At the PBE+D3(BJ) level, BeZnS2 [P3m1, #156] (ε_biax = +3% in the (0001) plane) shows a mean electronic dielectric constant ε∞ of 5.519.

According to r²SCAN, a 2D sheet of In5GaSe6 (remark: doubtful) has an ionization potential of 6.22 eV.

According to GGA-PBEsol, Ta2NbN3 [P-6, #174] (+2% equibiaxial strain in (10-10), other strain components zero) (remark: doubtful: the average over energy may be far from the value at the Fermi level itself, and can even change the other way) has a D(E) averaged from about 0.2 eV below to about 0.2 eV above EF of 0.115 states/eV per atom.

At the r2SCAN+SOC level, a 2D sheet of lead selenite (PbSeO3) shows an ionization potential of 6.24 eV.

At the DFT-LDA level, stannite-type copper zinc germanium selenide (ε_biax = +3% in the (001) plane) shows a volume of 21.2 A^3/atom. Experiment gives unstrained Cu2ZnGeSe4 (I-42m) a volume of 21.73 Å³/atom (diffraction).

According to GGA-PBE, Sc4In2AlN7 [R3m, #160] (uniaxially strained by +1.5% along [0001]) has a theoretical minimum direct band gap of 1.641 eV.

According to MACE-MPA-0 (machine-learned potential), PbNbAsO6 [P312, #149] has an elastic constant C44 of 30.12 GPa, a νH of 0.320, a longitudinal wave velocity of the polycrystalline aggregate of 4.892 km/s, a vt (polycrystal) of 2.515 km/s and a Debye temperature from elastic wave velocities of 345.1 K.

According to PBEsol0, lead titanate (PbTiO3) [R3m, #160] (uniaxially strained by -1% along [0001]) has a theoretical Eg of 3.94 eV.

According to GGA-PBEsol, Mn2Ni4PbGa [R-3m, #166] has a volume of 12.9 A^3/atom.

At the PBE0@PBE level, orthorhombic zinc germanium nitride shows a theoretical Eg of 3.68 eV. In the lab, it shows a band gap of 3.4 eV (direct).

According to DFT-LDA, CsLaAl2Ge2 [Pmm2, #25] (remark: doubtful: it includes the strain energy of another functional's geometry) has a formation energy per atom of -0.22 eV atom⁻¹.

At the GGA-PBEsol level, B2 PdMn [Pm-3m] (+1.5% biaxial strain in the (110) plane) shows a volume of 14.4 A^3/atom. In experiments on unstrained PdMn (Pm-3m), the volume is 15.63 Å³/atom (diffraction).

According to DFT-LDA, CuCo7 [P4/mmm, #123] has a D(E) averaged from about 0.2 eV below to about 0.2 eV above EF of 1.192 states/eV per atom, a spin polarisation of the electronic states near the Fermi level of -69.27 % and a maximum local spin moment of 1.607 μB.

At the GGA-PBEsol level, ordered Ge0.5Si0.5C [P63mc, #186] shows a lowest zone-centre optic mode frequency (negative when imaginary) of 120.8 cm⁻¹.

According to HSE, In2GaP3 [P3m1, #156] has a theoretical Eg of 1.48 eV.

At the DFT-LDA level, lead sulfide (PbS) [P63mc, #186] shows a volume of 25.4 A^3/atom. In experiments on PbS (Fm-3m), the volume is 26.15 Å³/atom (diffraction).